First-principles data

With PBEsol, we obtain for AlIn2P3 [P3m1] a mean atomic volume of 23.7 Å3/atom.
With PET-OMAD-S (machine-learned potential), we obtain for GaAlAsSb [R3m] a mean atomic volume of 25.9 Å3/atom.
Calculations on Hg5SeTe4 [Cm] (+0.5% biaxial strain in the (001) plane) with Stillinger-Weber (force field) yield a mean atomic volume of 32.7 Å3/atom.
Calculations on w-BN [P63mc] with LDA yield a mean atomic volume of 5.8 Å3/atom. When BN (F-43m) is measured, the volume is 5.91 Å³/atom (diffraction).
With MACE-MPA-0 (machine-learned potential), we obtain for SnZrHf2O8 [Pmm2] a mean atomic volume of 11.5 Å3/atom.
With PBE+D3(BJ), we obtain for ReNbSSe3 [P3m1] a mean atomic volume of 19.7 Å3/atom.
With PBE+U, we obtain for NiAgCaF6 [P-31c] a mean atomic volume of 14.3 Å3/atom.
With SevenNet-l3i5 (machine-learned potential), we obtain for TiCo6SiGe5 [P6mm] (ε_[0001] = -1.5%, uniaxial) a mean atomic volume of 12.7 Å3/atom.